compound & space group & system & method & remark & result & measured \\
\hline
HgZn2K3Sb3 & R32 & - & revPBE+D3(BJ) & - & mixing energy relative to KHgSb and KZnSb in the P-6m2 structure 3.375 meV/atom & - \\
t-HfO2(100) surface & - & film 5.4 angstroms in thickness & HSE06@PBE & - & calculated Eg^dir 4.291 eV & bulk HfO2 (phase not stated): smallest direct gap 5.9 eV \\
TiMoC & P3m1 & (11-20) surface, 6.0 Å film & DFT-PBE & - & D(E) averaged from about 0.2 eV below to about 0.2 eV above EF 0.902 states/eV per atom & - \\
antifluorite Mg2Ge & Fm-3m & - & WC & - & incompressibility 55 GPa & bulk modulus 54.6 GPa (Voigt average from measured stiffnesses) \\
CdZnIn4O8 & I-4m2 & N substituting for O (next to 3 In and 1 Zn), 1 in 16 & DFT-PBE & - & total spin moment per cell 0.999 μB; maximum atom-resolved spin moment 0.427 μB & - \\
CuPt-ordered Ga2PAs & R3m & (11-20) surface, 3.9 Å film & HSE06@PBE & - & calculated Eg^dir 2.627 eV & GaP0.5As0.5 (alloy, F-43m): smallest direct gap 2.04 eV (polycrystal, 1e+17 carriers per cm³, 300 K, electroreflectance) \\
Re2TaTi(110) surface & Fm-3m & film 4.5 angstroms in thickness & DFT (LDA) & doubtful: it includes the strain energy of another functional's geometry & surface energy σ 3.3 J m-2 & - \\
Sn2NiPt(010) surface & Pnnm & film 3.5 angstroms in thickness & DFT-PBE & - & D(E) averaged from about 0.2 eV below to about 0.2 eV above EF 0.748 states/eV per atom & - \\
AlBaBO3F2 & P-62c & La replacing Ba (La_Ba), doped with 16.7% lanthanum & PBE0 & - & calculated largest energy gap near the Fermi level 7.411 eV; calculated electronic gap between occupied and empty levels 1.567 eV; total spin moment per cell 1 μB; maximum atom-resolved spin moment 0.643 μB & undoped AlBaBO3F2 (P-62c): optical gap 7.52 eV (UV absorption edge) \\
Sc2Sb2SeTe5 & Cm & - & PBE+D3(BJ) & - & mean interlayer d-spacing 10.27 Å & - \\
K2NaAlAsP & Ima2 & - & DFT-PBE & - & mean electronic dielectric constant ε∞ 6.293; long-wavelength index of refraction (isotropic average) 2.509 & - \\
Zn12V2TiHf & I4/mmm & - & DFT (LDA) & doubtful: it includes the strain energy of another functional's geometry & heat of formation -0.1 eV atom⁻¹ & - \\
NbWMo & Cmcm & (001) surface, 4.6 Å film & DFT-PBE & - & D(E) averaged from about 0.2 eV below to about 0.2 eV above EF 1.139 states/eV per atom & - \\
silver subfluoride (Ag2F) & - & (10-10) facet, film 10.2 angstroms in thickness & DFT-PBE & - & D(E) averaged from about 0.2 eV below to about 0.2 eV above EF 0.100 states/eV per atom & - \\
Cd4S3Se(010) surface & Cm & film 8.5 angstroms in thickness & DFT (LDA) & - & E_vac − E_CBM 4.6 eV & - \\
AlBaGe & P-6m2 & - & DFT-r2SCAN & - & D(E) averaged from about 0.4 eV below to about 0.4 eV above EF 0.464 states/eV per atom & - \\